RPBE gives YSc2Ga2N5 in R3m a theoretical direct band gap of 1.537 eV. DFT (PBEsol) predicts that Cr1 Li1 Na1 O4 in Cmcm, orthorhombic (under +2.25% shear between [001] and [100]) has an average nearest-neighbor distance of 1.791 Å, a shortest center-to-vertex distance in the Li coordination polyhedron of 1.973 Å and a distance from Li to its farthest first-shell neighbor of 2.057 Å. Experiment gives Rb2TeCl6 (Fm-3m) a = 10.233 Å (K2PtCl6 type, single crystal, Weissenberg and precession X-ray) and a density of 3.144 g/cm³ (K2PtCl6 type, 298 K, under toluene, pycnometry). DFT (PBE) predicts that vacancy-ordered double perovskite Rb2TeCl6 in Fm-3m, cubic has a cell length a of 10.57 Å, a density of 2.876 g/cc and an average nearest-neighbor distance of 2.833 Å. PET-OMAD-S (machine-learned potential) gives MgCdS2 in R-3m (at 4 GPa) a volume per atom of 18 Å³/atom. DFT (PBEsol) gives Al1 Ga1 N2 in R-3m, rhombohedral (at the lattice parameters of ScGaN2) a static dielectric constant ε0 of 328. PBE+D3(BJ) gives Br4 Ti1 in C2/c, monoclinic ((001) biaxial strain, ε = +1.2%) an electron band mass of 3.53 mₑ. In the lab, O1 Sn1 (Cmc21) shows a = 5, b = 5.72, c = 11.12 Å (diffraction, on the paper's own axes). In the lab, O1 Sn1 (P4/nmm) shows a density of 6.3 g/cm³. rev-vdW-DF2 gives O1 Sn1 in Cmc2_1, orthorhombic a cell length a of 4.600 Å, a unit cell dimension b of 5.157 Å, a length of lattice vector c of 12.13 Å, a density of 6.217 g/cc, an average nearest-neighbor distance of 2.162 Å and a shortest Sn nearest-neighbor distance of 2.162 Å. DFT (PBEsol) gives C1 O6 Si2 in C222, orthorhombic a volume per atom of 12 Å³/atom. Stillinger-Weber (force field) predicts that Hg4 S1 Se1 Te2 in Pm, monoclinic (remark: without LO-TO splitting) has a highest Γ-point phonon frequency of 321 cm^-1. DFT (PBEsol) gives a 2D slab of Pb1 Se2 Te2 Ti1 (at the lattice parameters of TiSnSe2Te2) (remark: doubtful) an E_vac − EF of 5.0 eV. PET-OMat-S (machine-learned potential) predicts that Al1 As1 Ga1 N1 in P3m1, trigonal (uniaxially strained by +1.5% along [0001]) has a strain energy per atom of 1.368 meV/atom and a uniaxial tensile stress (negative in compression) of 1.840 GPa. DFT (PBE) predicts that C2 N2 Nb1 Ta3 in P3m1, trigonal (+2% uniaxial deformation along [0001], cell otherwise fixed) has an average nearest-neighbor distance of 2.069 Å, a shortest center-to-vertex distance in the Ta coordination polyhedron of 2.055 Å and a distance from Ta to its farthest first-shell neighbor of 2.124 Å.